Formula & Symmetry & expt. & Theory & Remark & Result \\
\hline
Mg$_{4}$HfSnO$_{8}$ & F$\bar{4}$3m & - & PET-OMat-S (machine-learned potential) & - & aggregate compressional wave velocity V$_{P}$ 6.566 km/s; speed of sound (shear waves, polycrystal) 3.353 km/s; Debye temperature (elastic) 493.2 K \\
cadmium sulfide (CdS) & P4$_{2}$/mnm & CdS (F-43m): highest zone-centre phonon 246 cm⁻¹ (film, 4.1 nm, 100 K, in situ resonant Raman) & GGA-PBEsol & without LO-TO splitting & ω$_{max}$(Γ) 312 cm^-1 \\
La$_{3}$YO$_{4}$F$_{4}$ & I4mm & - & HSE & - & computed band-gap energy 6.05 eV \\
PbCdSn$_{2}$Se$_{4}$ & P2/m & - & BEEF-vdW & - & Hill shear modulus 22.36 GPa; Young's modulus E in the Hill approximation 57.79 GPa; Poisson's ratio (Voigt–Reuss–Hill average) 0.292; aggregate compressional wave velocity V$_{P}$ 3.446 km/s; speed of sound (shear waves, polycrystal) 1.868 km/s; Debye temperature (elastic) 203.7 K \\